1. CdHgS2 (P3m1), under an applied pressure of 2 GPa: PBEsol (remark: without LO-TO splitting) highest-frequency Γ mode without LO–TO splitting 305 cm^-1
2. beta-Li3Sb, uniaxial [111] strain of +1%, laterally clamped: HSE06@PBE theoretical lowest direct band-gap energy E_dir 2.943 eV; vs expt.: Li3Sb (Fm-3m): smallest direct gap 3.1 eV (film, optical)
3. NbRuSi2 (I-4m2): PET-OMat-S (machine-learned potential) ΔEf -0.28 eV/atom
4. rocksalt CaS (Fm-3m), +1.6% biaxial strain parallel to (001): GW (G₀W₀@PBE) theoretical lowest direct band-gap energy E_dir 4.995 eV; vs expt.: unstrained CaS (NaCl type, Fm-3m): smallest direct gap 5.34 eV (single crystal, 2 K, direct gap at X point)
5. Mg3S2 (R32): PBEsol ΔEf -0.69 eV/atom
6. ZrWTi2Ge4 (I-4m2): PBEsol atomic volume 17.4 Å^3/atom
7. AlAsGa2P2 (I-4m2): PET-OMat-S (machine-learned potential) Hill shear modulus 44.73 GPa, modulus of elasticity (Hill average) 111.2 GPa, second-order elastic constant C11 139.4 GPa, second-order elastic constant C12 26.19 GPa, second-order elastic constant C13 51.34 GPa, second-order elastic constant C33 112.2 GPa
8. perovskite F3KZn (Pm-3m), under an applied pressure of 12 GPa: r²SCAN a 3.909 Å, D_calc 4.490 g/cm^3, average nearest-neighbor distance ⟨dNN⟩ 2.116 Å, minimum first-shell coordination distance d_min of F 1.954 Å, distance from fluorine to the furthest atom in its first coordination sphere 1.954 Å, ΔV/V0 -10.12 %; vs expt.: F3KZn (cubic perovskite, Pm-3m) at ambient pressure: a = 4.058 Å; F3KZn (perovskite, Pm-3m) at ambient pressure: density 4.02 g/cm³
9. LiAlGeO4 (I-4): PET-MAD-S 1.6 (machine-learned potential) incompressibility 64 GPa
10. InSc3 (Pm-3m): PBE incompressibility 61 GPa
11. AlN2Y (P3m1): PBEsol (remark: without LO-TO splitting) highest-frequency Γ mode without LO–TO splitting 707 cm^-1
12. Pt, biaxially strained by +2.4% in the (001) plane, cell otherwise fixed: r²SCAN bulk resistivity at room temperature 15.0 uOhm cm; vs expt.: unstrained Pt (fcc, Fm-3m): resistivity 9.81 μΩ cm (273 K)
13. wurtzite BeO (P63mc), under an applied pressure of 6 GPa: WC theoretical bandgap energy 7.73 eV; vs expt.: BeO (wurtzite, P63mc) at ambient pressure: band gap 10.6 eV
14. As2Mg2Sr (P-3m1), same cell size and shape as SrMg2Sb2: r²SCAN0 theoretical lowest direct band-gap energy E_dir 2.467 eV
15. alpha-Ca, shear strain of +1.5% between the [001] and [110] directions: PW91 N(E) within ~0.2 eV of EF 1.257 states/eV per atom, direction-averaged Drude plasma frequency 4.195 eV, product of resistivity and electron mean free path, averaged over directions 11.79 10⁻¹⁶ Ω m², elastic strain energy 0.403 meV atom⁻¹, shear stress σs 0.220 GPa
16. rocksalt AgBr: PBE0 theoretical lowest direct band-gap energy E_dir 4.285 eV; vs expt.: AgBr (phase not stated): smallest direct gap 4.44 eV (4.2 K, exciton peak plus binding energy, optical absorption)